Simulation summary

monoclinic Al₃GaO₆ (space group No. 8), (010) biaxial strain, ε = +1.5% by DFT-r2SCAN -> volume per atom 10 Å³/atom
hexagonal MgZn (space group No. 187) by DFT-PBEsol -> volume per atom 17 Å³/atom
delta2-molybdenum mononitride, under uniaxial strain of -3% in the [0001] direction by DFT (LDA) -> volume per atom 10 Å³/atom; vs expt.: unstrained MoN (P63mc): volume 10.01 Å³/atom (diffraction)
triclinic InO₇ScSiSn (space group No. 1) by DFT-PBEsol -> volume per atom 13 Å³/atom